Computed values

* L10 CoPt (P4/mmm): rSCAN density of states within about 0.2 eV of the Fermi energy 0.781 states/eV per atom, average band velocity magnitude at EF 4.464 10⁵ m/s, electron spin polarization in an energy window around EF -66.02 %, highest spin moment of any atom 2.233 Bohr magnetons; vs observed: ordered moment 1.7 μB (for Co, on a powder)
* SrCa2Zn (P4/mmm): HSE12s bulk modulus B 19 GPa
* AuPd2In3 (P4/mmm): PBEsol formation enthalpy -0.4 eV per atom
* VPb2Br6 (C2/m): LDA net magnetic moment μ 0.3 Bohr magnetons per atom
* RuCuAl (Cmcm): PBEsol formation enthalpy -0.2 eV per atom
* NiPtBr6 (R-3): HSE06 (remark: not the ground state) electron effective mass 1.27 m_e
* Ga2Al5P4Sb3 (R3m): r2SCAN+rVV10 formation enthalpy -0.4 eV per atom
* GeSe2O6 (P2_1/c), under biaxial strain of -1% in the (100) plane: PBEsol calculated lowest direct bandgap 4.121 eV; vs observed: unstrained GeSe2O6 (P21/c): band gap 5.27 eV (powder, optical diffuse reflectance)